Computed values

With HSE, we obtain for Cd₄SeSTe₂ (Pm, No. 6) (-2.4% equibiaxial strain in (001)) a calculated band gap of 0.66 eV. Calculations on SnSi₅ (P2₁/m, No. 11) with LDA (remark: doubtful: the gap is so narrow that the bands may be crossed or inverted) yield a calculated band gap of 0.08 eV. Calculations on GaAl₂As₃ (Imm2, No. 44) with LDA yield a calculated band gap of 1.32 eV. With WC, we obtain for NaCl-type NiC a calculated band gap of 0.00 eV. Calculations on Ga₂AlSbAs₂ (Cm, No. 8) (-2% equibiaxial strain in (001)) with HSE06@PBE yield a calculated band gap of 1.34 eV. Calculations on orthorhombic MgSiN₂ with PBE+D3(BJ) yield a calculated band gap of 4.10 eV. In the lab, it shows a band gap of 5.6 eV (wurtzite-type superstructure, orthorhombic, powder, X-ray absorption and emission spectroscopy). Calculations on Mg₂CuPAs (P3m1, No. 156) with PBEsol+D3 yield a calculated band gap of 0.00 eV. Calculations on PbGeSSe (Pm) (+2.4% biaxial strain in the (001) plane, other dimensions held) with PBE0 yield a calculated band gap of 1.92 eV.